palladium platinum sulfide (PdPtS$_2$) (space group No. 84)
functional: Boltzmann equation in the hybrid HSE06
share of the lattice thermal conductivity that is tunnelling between modes at 300 K by the Boltzmann equation in HSE06: 0.00 %
ratio of the best direction's lattice thermal conductivity to the worst's at 300 K by the Boltzmann equation in HSE06: 1.31
lattice thermal conductivity in its worst direction at 300 K by the Boltzmann equation in HSE06: 24.47 W/(m K)
mean width of the phonons, as a share of their frequency, at 300 K by the Boltzmann equation in HSE06: 0.20 %
mean lattice thermal conductivity in HSE06 at 300 K: 29.6 W/(m K)

zinc tantalum oxide (Zn$_4$Ta$_2$O$_9$) (space group No. 165)
functional: r2SCANh
electronic permittivity: 4.25
lowest optical vibration at Γ: 57 cm⁻¹
highest vibration at Γ, with the longitudinal shift: 831 cm⁻¹

strontium zinc telluride (SrZnTe$_2$) (space group No. 122)
functional: HSE06+D3
computed least direct gap: 1.84 eV
computed band gap with spin-orbit coupling: 1.67 eV
density: 5.55 g/cm³
energy above competing phases: 164 meV/atom

Sr2MnO4 (space group I4/mmm)
functional: r2SCAN+U
shear modulus: 85 GPa
Young's modulus: 212 GPa

IrBO3 (space group P6322), (0001) surface
functional: r2SCAN
work function: 6.0 eV

AuBe$_2$ intermetallic (space group No. 227), (211)-oriented surface
functional: r2SCAN
work function: 4.9 eV

Mo$_3$Sb$_5$Te$_2$ (space group No. 139)
functional: HSE06
computed least direct gap: 1.35 eV

ternary skutterudite Ge$_3$Ir$_2$S$_3$(10$\bar{1}$1) slab
functional: r2SCAN+rVV10
work function: 4.8 eV

rhombohedral In$_2$O$_3$
functional: r2SCAN
formation energy: -1.8 eV/atom
measured: formation enthalpy -925.92 kJ/mol, or -1.9193 eV/atom (α, 298 K)

Tb$_3$O$_4$F (space group No. 166)
functional: r2SCAN
shear modulus: 58.9 GPa
Young's modulus: 157 GPa

KMgAl2P3 (space group P63mc)
functional: HSE06
volume: 23 Å³/atom

B$_2$O$_3$ (space group No. 60)
functional: r2SCAN
volume: 7 Å³/atom
measured: B2O3 (P3121): volume 9.05 Å³/atom (diffraction)

HfNb$_4$Mo intermetallic (space group No. 123), (101)-oriented surface
functional: PBEsol
surface energy: 2.5 J/m2

SrIrO4 (space group Cm)
functional: r2SCAN
bulk modulus: 57 GPa

O1-CoO2 (space group P-3m1)
functional: r2SCAN+U+rVV10
share of the heat-carrying phonons' scattering that is by four-phonon collisions at 300 K by the Boltzmann equation in r2SCAN+U: 5.0 %
free path beyond which half of the heat is carried at 300 K by the Boltzmann equation in r2SCAN+U: 106.5 nm

CuCdSnGeSiAs$_5$ (space group No. 1), temperature: 300
functional: Boltzmann equation in r2SCAN+rVV10
mean lattice thermal conductivity in r2SCAN with dispersion forces at 300 K: 7.4 W/(m K)
lattice thermal conductivity in its worst direction at 300 K by the Boltzmann equation in r2SCAN: 7.02 W/(m K)
ratio of the best direction's lattice thermal conductivity to the worst's at 300 K by the Boltzmann equation in r2SCAN: 1.08
mean width of the phonons, as a share of their frequency, at 300 K by the Boltzmann equation in r2SCAN: 1.00 %
share of the lattice thermal conductivity that is tunnelling between modes at 300 K by the Boltzmann equation in r2SCAN: 1.02 %